Calculated properties

HfSi (Cmmm) by PBEsol → volume 17 Å³/atom; vs experimental value: HfSi (Pnma): volume 16.97 Å³/atom (diffraction)
Hf2SnO6 (Immm) by MACE-MPA-0 (machine-learned potential) → volume 11 Å³/atom
SbAlO3 (P4mm) by rev-vdW-DF2 → volume 12 Å³/atom
α-Sn (Fd-3m) by PET-OMat-S (machine-learned potential) → volume 37 Å³/atom; vs experimental value: volume 34.19 Å³/atom (diffraction)
Ca2TiPbO6 (P4/mmm) by PBEsol → volume 13 Å³/atom
Si4C3Ge (Pm) by PET-MAD-S 1.6 (machine-learned potential) → volume 12 Å³/atom
CuAlO2 (P3m1) by AM05 → volume 11 Å³/atom; vs experimental value: CuAlO2 (R-3m): volume 10.04 Å³/atom (diffraction)
SnGe9 (R3m), -1.2% uniaxial strain along [1-100] by SevenNet-0 (machine-learned potential) → volume 25 Å³/atom
Se3As2S11 (P-1), uniaxial strain ε = -1.6% along [001] by PBE+D3(BJ) → volume 22 Å³/atom
W2Mn3Si (P6_3/mmc), spin polarization neglected by PBEsol → volume 12 Å³/atom
cristobalite-type BPO4 by PBE+D3(BJ)-ATM → volume 11 Å³/atom; vs experimental value: volume 10.38 Å³/atom (diffraction)
Ga5AlP6 (Pm), (001) plane strained biaxially by -3% by PBEsol → volume 19 Å³/atom
NbMoRuCo (Pmmm), -0.5% biaxial strain in the (100) plane by PET-OMat-S (machine-learned potential) → volume 14 Å³/atom
Mg3Zn2O5 (C2/m) by PBE → volume 10 Å³/atom
CoNi2Si6 (Immm), (001) plane strained biaxially by -1.5% by GFN1-xTB (tight binding) → volume 14 Å³/atom
MgZnSe2 (R-3m) by PBE → volume 20 Å³/atom
Zn2GeSiN4 (P2_1) by LDA → volume 11 Å³/atom
TaAsI (P-6m2) by PBE+D3(BJ) → volume 23 Å³/atom
Ga4AlSbAs4 (I-4m2) by PBE+D3 → volume 25 Å³/atom
SiSe2 (I-42d) by PBEsol → volume 25 Å³/atom; vs experimental value: SiSe2 (Ibam): volume 28.28 Å³/atom (diffraction)
RuCu9Al2 (P-3m1), at p = 10 GPa by r2SCAN → volume 11 Å³/atom
Gd2Si2O7 (C2/m) by PBE+U → volume 14 Å³/atom; vs experimental value: Gd2Si2O7 (P-1): volume 12.29 Å³/atom (diffraction)
Ba2PbWO6 (I4/m) by r2SCAN → volume 16 Å³/atom
Ge3Si3N8 (Imm2), (001) plane strained biaxially by +2% by r2SCAN → volume 9 Å³/atom